Calculated properties

Task: estimate the PBE result for orthorhombic tungsten diphosphide.
Answer: DOS near E<sub>F</sub> (about ±0.2 eV) 0.185 states/eV per atom

Q: What does PBE give for Sn<sub>2</sub>FeTaO<sub>6</sub> (P4/mmm)?
A: The DOS near E<sub>F</sub> (about ±0.2 eV) is 0.341 states/eV per atom, the spin polarization around the Fermi energy is -55.77 % and the largest local magnetic moment (spin contribution) is 2.890 Bohr magnetons.

Q: What does PBEsol give for Ru (elemental ruthenium) (+1% biaxial strain parallel to (0001))?
A: The DOS near E<sub>F</sub> (about ±0.2 eV) is 0.803 states/eV per atom, the ⟨v<sub>F</sub>⟩ is 6.493 10⁵ m/s, the E(ε) − E(0) is 5.541 meV atom⁻¹ and the average in-plane stress (σ<sub>xx</sub> + σ<sub>yy</sub>)/2 (tensile > 0) is 6.787 GPa.

Task: estimate the PBEsol result for Zr<sub>2</sub>V<sub>2</sub>WRe (C2/m) (applied [010]–[100] shear of +1.5%).
Answer: DOS near E<sub>F</sub> (about ±0.2 eV) 0.802 states/eV per atom, E(ε) − E(0) 0.826 meV atom⁻¹ and shear stress 1.064 GPa

Task: estimate the PBEsol result for HfVTi<sub>2</sub>Si<sub>4</sub> (Pmm2).
Answer: DOS near E<sub>F</sub> (about ±0.2 eV) 0.555 states/eV per atom

Task: estimate the rev-vdW-DF2 result for GeV2C2Sn (P3m1).
Answer: DOS near E<sub>F</sub> (about ±0.2 eV) 0.780 states/eV per atom

Q: What does PBEsol give for Co<sub>3</sub>In<sub>2</sub> (R-3m)?
A: The DOS near E<sub>F</sub> (about ±0.2 eV) is 1.170 states/eV per atom, the spin polarization around the Fermi energy is -61.42 % and the largest local magnetic moment (spin contribution) is 1.320 Bohr magnetons.

Task: estimate the LDA (VWN) result for AgIn (P-6m2) (+1% biaxial strain parallel to (11-20)).
Answer: DOS near E<sub>F</sub> (about ±0.2 eV) 0.283 states/eV per atom and ⟨v<sub>F</sub>⟩ 11.46 10⁵ m/s

Task: estimate the TPSS result for Ag<sub>2</sub>MnSn (Fm-3m) (in the Ni<sub>2</sub>MnSn lattice).
Answer: DOS near E<sub>F</sub> (about ±0.2 eV) 0.393 states/eV per atom, ⟨v<sub>F</sub>⟩ 6.278 10⁵ m/s, spin polarization around the Fermi energy -36.20 % and largest local magnetic moment (spin contribution) 3.407 Bohr magnetons

Task: estimate the TPSS result for LiAuB2Si2 (P-3m1).
Answer: DOS near E<sub>F</sub> (about ±0.2 eV) 0.157 states/eV per atom

Q: What does rev-vdW-DF2 give for TiCrB (P-62m) (in the TiCrP lattice)?
A: The DOS near E<sub>F</sub> (about ±0.2 eV) is 0.834 states/eV per atom, the spin polarization around the Fermi energy is 27.74 % and the largest local magnetic moment (spin contribution) is 1.295 Bohr magnetons.

Q: What does PBE give for Ta<sub>2</sub>WMo<sub>2</sub> (I4mm) (-1.5% biaxial strain parallel to (001))?
A: The DOS near E<sub>F</sub> (about ±0.2 eV) is 0.492 states/eV per atom, the E(ε) − E(0) is 10.87 meV atom⁻¹ and the average in-plane stress (σ<sub>xx</sub> + σ<sub>yy</sub>)/2 (tensile > 0) is -7.023 GPa.

Task: estimate the PBE result for IrNiSi<sub>2</sub> (Pmm2) (+1% biaxial strain parallel to (001)).
Answer: DOS near E<sub>F</sub> (about ±0.2 eV) 0.292 states/eV per atom and ⟨v<sub>F</sub>⟩ 5.348 10⁵ m/s

Task: estimate the WC result for B2 cobalt monoaluminide (uniaxially strained by +0.75% along [001]).
Answer: DOS near E<sub>F</sub> (about ±0.2 eV) 0.408 states/eV per atom

Q: What does r2SCAN give for fcc yttrium(III) hydride (+2.4% biaxial strain parallel to (001))?
A: The DOS near E<sub>F</sub> (about ±0.2 eV) is 0.049 states/eV per atom, the E(ε) − E(0) is 1.152 meV atom⁻¹ and the average in-plane stress (σ<sub>xx</sub> + σ<sub>yy</sub>)/2 (tensile > 0) is 1.340 GPa.

Measurements on NiO (Fm-3m) find a shear modulus of 90.8 GPa (at 298 K, from the elastic constants) and a Young's modulus of 231.9 GPa (single crystal, 298 K).
Task: estimate the PBEsol result for zinc-blende nickelous oxide.
Answer: DOS near E<sub>F</sub> (about ±0.2 eV) 0.941 states/eV per atom, ⟨v<sub>F</sub>⟩ 2.684 10⁵ m/s, spin polarization around the Fermi energy -40.11 %, G<sub>H</sub> 21.38 GPa, aggregate Young's modulus Y (VRH) 61.44 GPa and elastic stiffness constant C<sub>11</sub> 173.9 GPa